With GGA-PBEsol, we obtain for CrAlLa$_{6}$O$_{2}$ (space group #225) (remark: doubtful: two programs disagree under PBEsol) a V/N of 24.5 A^3/atom.
With GGA-PBEsol, we obtain for SnHfCd$_{2}$Cu$_{4}$S$_{8}$ (space group #38) (remark: doubtful: it relaxed to a cell whose proportions differ from the given one's by over 8%) a V/N of 20.6 A^3/atom.
With HSE06 hybrid DFT, we obtain for Os4Sb4TeS3 (space group P1) a V/N of 19.3 A^3/atom.
Calculations on Al$_{2}$Ni$_{3}$Ta (space group #123) with GGA-PBEsol yield a V/N of 12.4 A^3/atom.
With GGA-PBEsol, we obtain for Fe6Co3Ni3Pt2 (space group Amm2) a V/N of 11.6 A^3/atom.
Calculations on Ni$_{2}$CoFe$_{3}$Mn$_{6}$ (space group #8) with MEAM (force field) yield a V/N of 11.9 A^3/atom.
With GGA-PBEsol, we obtain for inverse Heusler CoMn$_{2}$Ge (space group #216) (remark: doubtful) a V/N of 11.3 A^3/atom.
With PET-OMat-S (machine-learned potential), we obtain for Ag2HgBr4 (space group I-4) a V/N of 34.4 A^3/atom.
When Mo4AlS8 (F-43m) is measured, the volume is 17.65 Å³/atom (diffraction). Calculations on Mo4AlS8 (space group I-4m2) with SevenNet-l3i5 (machine-learned potential) yield a V/N of 18.2 A^3/atom.
Calculations on Cu$_{3}$Ni$_{4}$Co$_{5}$ (space group #8) with GGA-PBEsol yield a V/N of 10.6 A^3/atom.
With PET-OMat-S (machine-learned potential), we obtain for Al$_{5}$Ni$_{2}$Rh$_{2}$Ir (space group #123) a V/N of 13.0 A^3/atom.
With GGA-PBEsol, we obtain for Zn$_{5}$Au$_{2}$Co (space group #139) a V/N of 13.9 A^3/atom.
With GGA-PBEsol, we obtain for NbTa6W2 (space group Immm) a V/N of 17.2 A^3/atom.
Calculations on Na2AgI2Cl (space group Immm) with r2SCAN meta-GGA yield a V/N of 28.9 A^3/atom.
Calculations on TaSe$_{2}$H (space group #160) with DFT-LDA yield a V/N of 15.9 A^3/atom.
Calculations on Ga$_{3}$AlPt$_{4}$Ti$_{4}$Li$_{4}$ (space group #107) with r2SCAN meta-GGA yield a V/N of 15.1 A^3/atom.